crystal & space group & case & functional & volume [Å³ per atom] & experiment \\
\hline
lithium uranate (Li$_{2}$UO$_{4}$) & Pnma, orthorhombic & - & r2SCAN & 12 & volume 11.73 Å³/atom (diffraction) \\
SnAl$_{4}$C$_{4}$ & P6$_{3}$mc, hexagonal & - & HSE06 & 12 & - \\
triclinic bismuth nickelate & - & - & r²SCAN+U+rVV10 & 12 & - \\
Sr2CuSi3 & Fmmm & - & r2SCAN & 23 & - \\
Zn$_{6}$Nb$_{7}$ & R-3m, rhombohedral & - & r2SCAN & 16 & - \\
GaTa$_{2}$ & I4/mcm, tetragonal & - & r2SCAN & 17 & - \\
pyrochlore yttrium hafnate & Fd-3m, cubic & - & r2SCAN & 13 & - \\
Sn$_{15}$Pt$_{16}$CrMg$_{32}$ & Fmm2, orthorhombic & - & r2SCAN & 19 & - \\
Ag2S & Cmcm & - & HSE06 & 22 & Ag2S (P21/c): volume 18.95 Å³/atom (diffraction) \\
Mn13Ge2 & C2/m & - & r2SCAN & 14 & - \\
FeHf$_{24}$Ge$_{15}$ & Imm2, orthorhombic & - & r2SCAN & 19 & - \\
Nb$_{8}$Ti$_{8}$LuLa$_{7}$Ba$_{12}$O$_{60}$ & P3m1, trigonal & - & r2SCAN & 13 & - \\
ScYSrTe$_{4}$ & P2/m, monoclinic & - & r2SCAN & 35 & - \\
SnCu$_{2}$Se$_{2}$S & Cc, monoclinic & - & HSE06 & 22 & - \\
ordered CdSe$_{0.5}$S$_{0.5}$ & P3m1, trigonal & - & r²SCAN+rVV10 & 27 & - \\
Nd3CuGe2 & Pnma & - & r2SCAN & 25 & - \\
Lu$_{4}$Te$_{4}$O$_{26}$S$_{4}$ & P-1, triclinic & - & r2SCAN & 15 & volume 14.28 Å³/atom (100 K, diffraction) \\
ZrY$_{3}$O$_{6}$ & P2$_{1}$/m, monoclinic & - & r2SCAN & 13 & - \\
SnHgAg$_{2}$Te$_{2}$S$_{2}$ & C2, monoclinic & - & r²SCAN+rVV10 & 28 & - \\
SrLiAs & Pnma, orthorhombic & - & r2SCAN & 23 & volume 23.13 Å³/atom (295 K, diffraction) \\
Mg$_{2}$Ge$_{3}$O$_{8}$ & P4$_{3}$32, cubic & - & r2SCAN & 11 & - \\
Be$_{3}$Co$_{4}$V & P4/mmm, tetragonal & - & r2SCAN & 9 & - \\
TaRh & P4/mmm & - & PBEsol & 15 & - \\
Na2TiGeO5 & P4/nmm & - & r2SCAN & 13 & volume 13.74 Å³/atom (diffraction) \\
CrIn$_{3}$O$_{6}$ & Ia-3, cubic & - & r2SCAN & 12 & - \\
Ag$_{2}$AsSe$_{3}$ & Imm2, orthorhombic & - & r²SCAN+rVV10 & 25 & - \\
trigonal bismuth trifluoride & - & - & r²SCAN0 & 13 & BiF3 (Fm-3m): volume 12.09 Å³/atom (295 K, diffraction) \\
InZn$_{4}$Cu$_{15}$ & P4/mmm, tetragonal & - & r2SCAN & 12 & - \\
Ti5Te4 & I4/m & - & r2SCAN & 23 & volume 21.65 Å³/atom (diffraction) \\
ErBa$_{2}$O$_{3}$Br & P4/nmm, tetragonal & ISPIN = 1 & r2SCAN & 21 & - \\
Ho$_{2}$TeSe$_{2}$ & Fddd, orthorhombic & - & r²SCAN+rVV10 & 30 & - \\
Zn2Sc2O5 & R3m & - & r²SCAN+rVV10 & 12 & - \\